Compound  Symmetry  Case  Theory  Remark  Result  observed
tetragonal HfSnTe4  No. 82  neutral missing Hf atom (v_Hf), under -1.2% of biaxial strain in the (001) plane, 30-atom cell, from the pure elements  DFT-PBEsol  doubtful: it includes the strain energy of another functional's geometry  ΔE_f 2.00 eV  -
trigonal TiSeTe  No. 156  atomically thin sheet, 1 layer  PBE+rVV10L  doubtful  work function φ 4.80 eV  -
cuprostibite (Cu2Sb)  -  -  DFT-PBEsol  doubtful: it includes the strain energy of another functional's geometry  formation energy per atom 0.01 eV per atom  formation enthalpy -11.7 kJ/mol (298 K)
breithauptite (NiSb)  P63/mmc  neutral Sb vacancy, 48-atom cell, Sb-rich  DFT-PBE  -  ΔE_f 1.97 eV  -
karrooite (MgTi2O5)  Cmcm  (001) surface, 10.0 Å film  DFT-PBE  -  calculated smallest direct gap 2.585 eV  bulk MgTi2O5 (Cmcm): band gap 3.6 eV (298 K)
trigonal AuCuSn2  No. 156  -  DFT-PBEsol  -  lattice parameter along the a axis 4.227 angstrom; cell length c 15.78 angstrom  -
orthorhombic Ta2O5 (010) surface  No. 65  13.1 Å film  HSE06@PBE  -  ionization potential 6.85 eV  -
hexagonal Cr2CO (11-20) surface  No. 187  8.2 Å film  DFT-PBE  doubtful  surface energy γ 1.87 J m-2  -
cubic BaSnO3  No. 221  -  DFT (r2SCAN)  -  atomic volume 14.1 Å3/atom  volume 13.87 Å³/atom (diffraction)
monoclinic Al3Ga3As4Sb2 (010) surface  No. 8  12.5 Å film  DFT (r2SCAN)  -  ionization potential 4.91 eV  -
Ir2PtNiSi4  Pm  neutral Ir vacancy (site 2 of 2), 32-atom cell, from the pure elements  MACE-MPA-0 (machine-learned potential)  -  ΔE_f 2.09 eV  -
hexagonal Ca3Hg3AsP2  No. 174  -  DFT-PBEsol  -  ρ_calc 7.065 g/cm³; average nearest-neighbor distance 2.880 angstrom; lattice parameter along the a axis 7.489 angstrom; cell length c 4.156 angstrom; mean bond length at the As site for 9-fold coordination 3.033 angstrom; mean bond length at the P site for 9-fold coordination 2.930 angstrom  -